First-principles data

We ran PBEsol on WTiLiO5 (Amm2) ([001] axis strained uniaxially by +0.75%) and found that its volume is 12 Å3/atom.
When BO2N (Pmm2) is calculated with PBEsol, the volume is 9 Å3/atom.
When Ruddlesden-Popper TiSr2O4 (I4/mmm) is calculated with PBEsol, the static k value is 59. Measurements on TiSr2O4 (I4/mmm) find a static permittivity of 42 (polycrystal, microwave dielectric measurement).
When TiO2 (P42/nmc) is calculated with PBEsol, the volume is 10 Å3/atom. When TiO2 (P42/mnm) is measured, the volume is 10.41 Å³/atom (diffraction).